First-principles data

* palmierite-type Ba3Nb2O8: DFT-r2SCAN volume per atom 17 Å^3/atom; vs experiment: volume = 17.29 Å³/atom (diffraction)
* monoclinic Pb3ZnS2Se2 in Cm, monoclinic: MACE-MPA-0 (machine-learned potential) volume per atom 33 Å^3/atom
* rhombohedral Bi2Sb2Se3Te3 in R3m, rhombohedral, -2% uniaxial strain parallel to [1-100]: SevenNet-l3i5+D3(BJ) (machine-learned potential) volume per atom 30 Å^3/atom
* monoclinic Ti3NiSi4 in Pm, monoclinic: PET-OMat-S (machine-learned potential) volume per atom 14 Å^3/atom